- Ti5C2N3 (P-6m2): PET-OMat-S (machine-learned potential) (remark: without LO-TO splitting) highest-frequency Γ mode without LO–TO splitting 665 cm-1
- Al<sub>2</sub>LaSb (P4/mmm, tetragonal): HSE06 (remark: doubtful) average band velocity magnitude at E<sub>F</sub> 6.154 10⁵ m/s
- cubic AlP: r²SCAN mean atomic volume 20 Å^3/atom
- PtIr (R-3m, rhombohedral): PBEsol average DOS within approximately ±0.2 eV of the Fermi level 1.232 states/eV per atom, average band velocity magnitude at E<sub>F</sub> 4.664 10⁵ m/s
- CrB-type VB (Cmcm), -2.4% uniaxial strain along [010]: r²SCAN longest V bond length in the first coordination shell 2.260 Å, ⟨ε<sub>⊥</sub>⟩ 0.359 %
- Al<sub>2</sub>AsSb (R3m, rhombohedral), +3% axial strain along [0001] at fixed cross-section: PBEsol calculated lowest direct band-gap energy E<sub>dir</sub> 0.307 eV
- AlN (R3m, rhombohedral), uniaxial [0001] strain of -1.6%: PBEsol total energy per atom referenced to zero strain 3.249 meV/atom, axial stress under uniaxial loading (tensile positive) -6.081 GPa
- In2Ga2AsBi3 (Pmm2): rev-vdW-DF2 average DOS within approximately ±0.2 eV of the Fermi level 0.131 states/eV per atom
- Ru<sub>2</sub>YMg<sub>2</sub> (I4/mmm, tetragonal): r²SCAN (remark: without LO-TO splitting) highest-frequency Γ mode without LO–TO splitting 325 cm-1
- SrMgAg2In2 (P-3m1): PET-MAD-S 1.6 (machine-learned potential) mean atomic volume 25 Å^3/atom
- GaIn<sub>2</sub>P<sub>3</sub> (I-4m2, tetragonal): PBEsol lowest zone-center optical phonon frequency (negative if imaginary) 61.95 cm-1, mean phonon thermal conductivity κ<sub>ph</sub> at a temperature of 300 K 38.38 W/mK, in-plane (⊥ c) lattice thermal conductivity at room temperature 42.09 W/mK, directionally averaged lattice thermal conductivity at room temperature without isotope scattering 39.30 W/mK
- PbInO<sub>3</sub> (P-31m, trigonal): LAK calculated band-gap energy 0.0 eV
- HgNa<sub>2</sub>Cs<sub>2</sub>Sb<sub>2</sub> (R-3m, rhombohedral): HSE06 mean atomic volume 46 Å^3/atom
- In<sub>2</sub>ScN<sub>3</sub> (Imm2, orthorhombic): r²SCAN harmonic average of the effective mass of holes over crystal directions 1.087 m_e
- Sn<sub>2</sub>GeSSe<sub>5</sub> (P3m1, trigonal): rVV10 lowest zone-center optical phonon frequency (negative if imaginary) 19.04 cm-1
- W (Pm-3n), +2.4% biaxial strain in the (110) plane: PBEsol (remark: without LO-TO splitting) highest-frequency Γ mode without LO–TO splitting 244 cm-1
- SnZnPb<sub>3</sub>Te<sub>5</sub> (R3m, rhombohedral): r²SCAN lowest zone-center optical phonon frequency (negative if imaginary) -39.44 cm-1
- Ga3AlAs4 (Amm2): GFN1-xTB (tight binding) maximum zone-centre phonon frequency ω<sub>max</sub> of the modelled cell 316.7 cm-1
- Rb<sub>4</sub>OSe (P4/mmm, tetragonal): r2SCAN+D4 (remark: doubtful) harmonic average of the effective mass of holes over crystal directions 3.656 m_e
- SnBiO2I (I4mm): TM (remark: doubtful) harmonic average of the effective mass of holes over crystal directions 1.248 m_e
- Pt<sub>10</sub>RhIr (C2/m, monoclinic), (001) biaxial strain, ε = +3%: PET-MAD-S 1.6 (machine-learned potential) mean atomic volume 15 Å^3/atom
- gamma-InSe: evGW@r2SCAN calculated band-gap energy 1.6 eV; vs expt.: band gap 1.29 eV (γ)
- TiO (P-62m), +1.5% biaxial strain in the (0001) plane: r²SCAN lowest zone-center optical phonon frequency (negative if imaginary) 251.7 cm-1
- NiIrSi<sub>2</sub> (Pmn2<sub>1</sub>, orthorhombic): PBEsol (remark: without LO-TO splitting) highest-frequency Γ mode without LO–TO splitting 482 cm-1
- 1T-TaS<sub>2</sub> (P-3m1, trigonal), uniaxial [11-20] strain of +3.6%: r2SCAN+D3(BJ) (remark: without LO-TO splitting) highest-frequency Γ mode without LO–TO splitting 376 cm-1; vs expt.: unstrained TaS2 (2H, P63/mmc): highest zone-centre phonon 404 cm⁻¹ (single crystal, 300 K, Raman spectroscopy)
- CuRu<sub>2</sub>W (Fm-3m, cubic): r²SCAN D<sub>calc</sub> 13.58 g cm⁻³, average nearest-neighbor distance ⟨d<sub>NN</sub>⟩ 2.613 Å, unit-cell parameter a 6.036 Å, Cu-site bond length averaged over the 8 nearest neighbours 2.613 Å
- Ga<sub>2</sub>Zn<sub>2</sub>TbSr (P-3m1, trigonal): PET-OMat-S (machine-learned potential) mean atomic volume 23 Å^3/atom
- Sn<sub>2</sub>ZrS<sub>3</sub>Se<sub>3</sub> (P3m1, trigonal), uniaxial [11-20] strain of +0.75%: GW (G0W0@r2SCAN) calculated lowest direct band-gap energy E<sub>dir</sub> 2.133 eV
- ferroelectric orthorhombic HfO<sub>2</sub>, uniaxial [010] strain of -2%: r²SCAN mean atomic volume 11 Å^3/atom; vs expt.: unstrained HfO2 (P21/c): volume 11.53 Å³/atom (diffraction)
- MgTi (P4/nmm, tetragonal): optB88-vdW average DOS within approximately ±0.2 eV of the Fermi level 0.603 states/eV per atom
- PbSnSe<sub>4</sub>O<sub>12</sub> (P-1, triclinic): r²SCAN mean atomic volume 16 Å^3/atom
- AuHg₂GaTe₄ (No. 121): r²SCAN formation energy -0.2 eV per atom